| Formula | Symmetry | System | Functional | Remark | Result | measured |
|---|---|---|---|---|---|---|
| cubic double perovskite Ba2MgO6W | - | - | DFT-PBEsol | without LO-TO splitting | highest optical phonon frequency at Γ 809 1/cm | highest zone-centre phonon = 812 cm⁻¹ (powder, Raman) |
| Mg8S4Se3Te | P3m1 | +0.75% biaxial strain in the (0001) plane | PET-OMat-S+D3(BJ) (machine-learned potential) | - | total energy per atom referenced to zero strain 0.789 meV/atom; average of the two in-plane principal stresses (tension taken as positive) 0.650 GPa | - |
| orthorhombic IrRu2 | Immm | - | SCAN | doubtful: it includes the strain energy of another functional's geometry | formation enthalpy 0.0 eV per atom | - |
| CaLa2SnO6 | R-3 | at 3 GPa | PBE0@PBE | - | calculated minimum vertical band gap 7.332 eV | - |
| tetragonal HfO5W | I4mm | - | revPBE | doubtful | orientationally averaged effective hole mass (harmonic average) 1.656 m_0 | - |
| cubic In3N4Sc | P-43m | - | PBE+D2 | doubtful: it includes the strain energy of another functional's geometry | formation enthalpy -0.4 eV per atom | - |
| trigonal GePb3Sn2 | P3m1 | at 2 gigapascals | DFT (r2SCAN) | - | volume strain εV -4.679 % | - |
| orthorhombic Mo2W5 | Fmmm | under uniaxial strain of +3.6% in the [010] direction, other dimensions fixed | MACE-MPA-0 (machine-learned potential) | - | total energy per atom referenced to zero strain 30.48 meV/atom; uniaxial stress (tension positive) 15.91 GPa | - |